Simulation summary

crystal, symmetry, system, theory, remark, result, experimental value
post-perovskite CoNaF3, -, -, r²SCAN+rVV10, -, largest on-site spin moment 2.692 μ_B, "CoNaF3 (Pnma): ordered moment = 2.89 μB (for Co, 4 K, powder neutron diffraction)"
ordered Si0.25Ge0.75C, Cm, -, GFN1-xTB (tight binding), doubtful: it includes the strain energy of another functional's geometry, alloy formation enthalpy from the P63mc parent compounds SiC and GeC -58.91 meV/atom, -
V4SbSe8, I-4m2, "neutral H interstitial, 26-atom cell", TASK, -, mean density of states in a window of roughly ±0.4 eV centred on EF 0.402 states/eV per atom; spin polarization near the Fermi level 53.32 %; net spin magnetic moment per cell 11.53 μ_B; largest on-site spin moment 1.880 μ_B, -
Pd2Co5Fe, P3m1, -, MACE-MPA-0 (machine-learned potential), -, volume 12.4 Å3/atom, -
Y6As5Bi, C2/m, "(010) surface, 12.4 Å film", PBEsol, -, surface energy σ 1.53 J/m², -
GaInPAs, R3m, "neutral V_P (site 2 of 4), 48-atom cell", r2SCAN, -, average outward relaxation of the first-neighbor shell around the defect -0.334 Å; maximum atomic displacement in the host lattice 0.557 Å, -
SnAg4Sb, P4/mmm, -, PET-OMAD-S (machine-learned potential), -, volume 19.5 Å3/atom, -
Ga2ZnAu2La, P-3m1, -, PBEsol, -, mean density of states in a window of roughly ±0.2 eV centred on EF 0.467 states/eV per atom, -
AgPd4, R-3m, "neutral V_Ag, 35-atom cell, Pd-rich", PBEsol, -, E_f 1.25 eV, -
Ta2HfGe2, P4/mbm, "(100) slab, 6.9 Å film", LDA, -, mean density of states in a window of roughly ±0.2 eV centred on EF 0.818 states/eV per atom, -
La3Au2Ag3, P31m, -, r2SCAN, -, lattice parameter along the a axis 7.594 Å; cell parameter along the c axis 4.090 Å, -
AlNb2, I4/mcm, "neutral V_Al, 24-atom cell, Nb-rich", PBEsol, -, E_f 2.60 eV, -